First-principles data

Au2 Si5 Sr2 Zn1 in Amm2 by r2SCAN+SOC => atomic volume 19.6 Å^3/atom
ilmenite-type ZnSnO3 in R-3 by rigid-ion Morse (force field) => atomic volume 11.2 Å^3/atom
Ba4P2O in Cmce, -1% biaxial strain in the (001) plane by optB88-vdW => atomic volume 31.7 Å^3/atom
Cd1 Hg1 S2 in P3m1, +2.4% equibiaxial strain in (0001) by PET-OMat-S (machine-learned potential) => atomic volume 27.3 Å^3/atom
Cd1 O2 Zn1 in Pmc21 by LDA => atomic volume 13.4 Å^3/atom
ZrSn in Cmcm by PBEsol => atomic volume 22.4 Å^3/atom
Hg3Bi2I2 in P-1 by vdW-DF3-opt2 => atomic volume 38.2 Å^3/atom
WRu3Si4 in R3 by GAM => atomic volume 12.8 Å^3/atom
Fe1 Ir2 Ni1 in I-4m2 by HSE06 => atomic volume 13.0 Å^3/atom
B2 Ba1 O3 S3 Zr1 in P1 by HSE06 => atomic volume 17.9 Å^3/atom
Hf1 Se2 Te2 Ti1 in P2/m, +1% [010] uniaxial strain by rVV10 => atomic volume 27.2 Å^3/atom
HfZrS4 in P-3m1, +2.25% biaxial strain in the (0001) plane by LDA => atomic volume 21.6 Å^3/atom
stannite Cu2CdSnS4 by PBEsol => atomic volume 20.7 Å^3/atom
Be1 Rb1 Sb1 in P-6m2 by PBEsol => atomic volume 29.0 Å^3/atom
Ba2 O6 Pb1 Ti1 in Fm-3m by rSCAN => atomic volume 14.1 Å^3/atom
As2 Zn1 in P-3m1 by PBEsol => atomic volume 18.4 Å^3/atom; vs observed: As2 Zn1 (P21/c): volume 23.29 Å³/atom (diffraction)
CdSiN2 in I-42d, -0.75% biaxial strain in the (001) plane by PBEsol => atomic volume 11.7 Å^3/atom
alpha-O in C2/m, at 6 GPa by rVV10 => atomic volume 12.2 Å^3/atom
Al1 In2 Sc1 in P4/mmm by optB88-vdW => atomic volume 21.4 Å^3/atom
V2GaC in P63/mmc, -1.5% biaxial strain in the (0001) plane by optB86b-vdW => atomic volume 11.6 Å^3/atom
Bi1 Pt4 Sb3 Sc4 in P-43m by r²SCAN => atomic volume 21.7 Å^3/atom
Li2 O1 in Fm-3m by PET-MAD-S 1.6 (machine-learned potential) => atomic volume 8.0 Å^3/atom; vs observed: volume 8.22 Å³/atom (diffraction)
Au1 Cu1 In4 Sc6 in I4/mmm, -1.5% equibiaxial strain in (001) by r2SCAN+D3(BJ)-ATM => atomic volume 20.6 Å^3/atom
Cd1 Mg2 O1 S2 in Cm by LDA => atomic volume 19.0 Å^3/atom